Computed values

Calculations on Cd2HgZnS4 in P3m1 (P3m1 order with 20% unlike pairs) with PBEsol yield a volume of 24 Å³/atom. With rVV10, we obtain for Mg6LuSc in P-6m2 a volume of 23 Å³/atom. Calculations on lead metastannate (PbSnO3) in R32 with MACE-MPA-0 (machine-learned potential) yield a volume of 15 Å³/atom. As measured, PbSnO3 (Fd-3m) has a volume of 15.39 Å³/atom (diffraction). With EAM (force field), we obtain for γ-TiCu in P4/nmm a volume of 15 Å³/atom. In the lab, it shows a volume of 14.22 Å³/atom (diffraction). Calculations on WAg in Cmmm with PET-OMat-S (machine-learned potential) (remark: doubtful: it relaxed to a cell whose proportions differ from the given one's by over 8%) yield a volume of 17 Å³/atom. With AM05, we obtain for Pb2TiSnO6 in P4/mmm a volume of 13 Å³/atom. With PBEsol, we obtain for Ba4Te3Se in Pm-3m a volume of 40 Å³/atom. Calculations on Ta2GeSn in P-6m2 with PET-MAD-S 1.6 (machine-learned potential) yield a volume of 27 Å³/atom. With MACE-MPA-0+D3(BJ) (machine-learned potential), we obtain for hexagonal H2CdO2 (-1.5% uniaxial strain along [0001]) a volume of 10 Å³/atom. As measured, unstrained H2CdO2 (Cm) has a volume of 9.85 Å³/atom (diffraction). With r²SCAN, we obtain for Cu2ZnSnS4 in I-42m (+2.4% biaxial strain in the (100) plane) a volume of 20 Å³/atom. Experimentally, unstrained Cu2ZnSnS4 (I-4) has a volume of 20.02 Å³/atom (293 K, diffraction). Calculations on t-zirconium oxide with rigid-ion Morse (force field) (remark: doubtful: this method may have relaxed the cell to another structure than the given one) yield a volume of 11 Å³/atom. Experimentally, ZrO2 (P42/nmc) has a volume of 11.13 Å³/atom (diffraction). With PBE, we obtain for SiGe in P3m1 a volume of 22 Å³/atom. With PBE, we obtain for Ta4Nb3C7 in R-3m a volume of 11 Å³/atom. Calculations on Ni6TlAlN2 in P4/mmm (+0.75% biaxial strain in the (001) plane) with r²SCAN yield a volume of 11 Å³/atom. With PET-OMat-S (machine-learned potential), we obtain for NbFeSb in F-43m (+3% uniaxial strain along [001]) a volume of 18 Å³/atom. With r2SCAN+D3(BJ), we obtain for pyrite-type RuS2 in Pa-3 (started as pyrite) a volume of 15 Å³/atom. In experiments on it, the volume is 14.72 Å³/atom (diffraction). Calculations on bcc niobium metal with PBE yield a volume of 18 Å³/atom. In the lab, Nb (Im-3m) shows a volume of 18.56 Å³/atom (diffraction). With PET-OMat-S (machine-learned potential), we obtain for In5Sb4As in R3m (+3% uniaxial strain along [0001]) a volume of 36 Å³/atom. With PBE, we obtain for LaZnPO in P4/nmm (+0.5% biaxial strain in the (100) plane) a volume of 18 Å³/atom. With rev-vdW-DF2, we obtain for GeBi4Te7 in P-3m1 a volume of 33 Å³/atom. With SCAN, we obtain for Li2MgMnPd4 in R-3m a volume of 14 Å³/atom. With PBEsol, we obtain for dicalcium ruthenate (Ca2RuO4) in Cmce (+1.5% uniaxial strain along [010]) a volume of 12 Å³/atom. Experiment gives unstrained Ca2RuO4 (Pbca) a volume of 12.69 Å³/atom (diffraction). Calculations on Mg2HgS2Se in Cm with PBE yield a volume of 25 Å³/atom. With PBEsol, we obtain for ScSi2NbTe8 in Cm (-2.25% uniaxial strain along [010]) a volume of 27 Å³/atom.